Computed values

crystal  space group  system  method  atomic volume [Å3/atom]  observed
TaTi₃Si₄  Pmm2, No. 25  -  PET-OMat-S (machine-learned potential)  15.2  -
B1 lead(II) sulfide  -  -  LDA  24.9  volume = 26.06 Å³/atom (250 K, diffraction)
GaAlAs₂  P3m1, No. 156  +0.5% (0001) biaxial strain  r²SCAN  23.0  -
Nb₈TeS₃  I4mm, No. 107  -  HSE06+D3(BJ)  17.1  -
Zn₂HgTe₃  I2₁2₁2₁, No. 24  -  Stillinger-Weber (force field)  28.5  -
Mg6InSn  P4/mmm  -  HSE03  22.4  -
Mg₂Zn₂S₃Te  R3m, No. 160  -0.75% (0001) biaxial strain  HSE  23.4  -
CdZn2Se2Te  Cmc21  -  PET-OMAD-S+D3(BJ) (machine-learned potential)  25.0  -